| Formula | Symmetry | Functional | Remark | Energy of formation [eV per atom] | experiment |
|---|---|---|---|---|---|
| InH₂F | P4/mmm | PBEsol | - | -0.63 | - |
| TiNiGe₂Si₂ | C2 | PBE | doubtful: it includes the strain energy of another functional's geometry | -0.09 | - |
| Cd₂SeTe | P3m1 | r2SCAN | - | -0.64 | - |
| cadmium cobalt oxide (CdCoO₂) | R3m | LDA | not the ground state | -0.92 | - |
| Zn₅Se₄Te | I-4m2 | PET-OMAD-S (machine-learned potential) | - | -0.61 | - |
| AlBNSb | R3m | PET-OMAD-S (machine-learned potential) | - | -0.28 | - |
| GeSi₂O₆ | C2 | rSCAN | doubtful: it includes the strain energy of another functional's geometry | -2.53 | - |
| sodium silver chloride (NaAgCl₂) | P4/mmm | LDA | doubtful: it includes the strain energy of another functional's geometry | -1.24 | - |
| tantalum manganese carbide (TaMnC) | I-4m2 | PET-OMat-S (machine-learned potential) | not the ground state | -0.13 | - |
| lead bismuth tantalum oxide (Pb₂BiTaO₆) | P4/mmm | r2SCAN | doubtful: it includes the strain energy of another functional's geometry | -1.67 | - |
| Fe-Co-Mn compound FeCoMn₂ | F-43m | PET-OMat-S (machine-learned potential) | - | 0.04 | - |
| Li2TaSe2 | P-4m2 | PBEsol | - | -0.45 | - |
| 2H-gallium phosphide | - | PBEsol | - | -0.40 | GaP (zincblende, F-43m): formation enthalpy = -100.4 kJ/mol, or -0.5203 eV/atom (298.15 K) |
| strontium palladium arsenide (SrPd₂As₂) | P4/mmm | PBE | - | -0.75 | - |
| In₅Ga₂PAs₆ | R3m | PBE | doubtful: it includes the strain energy of another functional's geometry | -0.24 | - |
| MgZr2O5 | Cmcm | LAK | doubtful: it includes the strain energy of another functional's geometry | -3.59 | - |
| ScGe₂SbTe₅ | P3m1 | rev-vdW-DF2 | - | -0.41 | - |
| KLaZrBiO₆ | F-43m | MACE-MPA-0 (machine-learned potential) | - | -2.40 | - |
| vanadium platinum sulfide (VPtS₄) | P2/m | PBE+D3(BJ) | - | -0.60 | - |
| wurtzite-stannite CZTS | - | SCAN | doubtful: it includes the strain energy of another functional's geometry | -0.56 | Cu2ZnSnS4 (I-4): formation enthalpy = -467.6 kJ/mol |
| Hf₂N₂ClBr | Pmm2 | optB88-vdW | - | -2.15 | - |
| barium titanium tantalum oxide (Ba₂TiTaO₆) | P4/mmm | PBE | - | -3.06 | - |
| Mn-Ir-Al compound Mn₃Ir₂Al₃ | P-6m2 | PBEsol | doubtful: it includes the strain energy of another functional's geometry | -0.26 | - |
| titanium niobium carbide (TiNbC₂) | P4/mmm | MACE-MPA-0 (machine-learned potential) | - | -0.74 | - |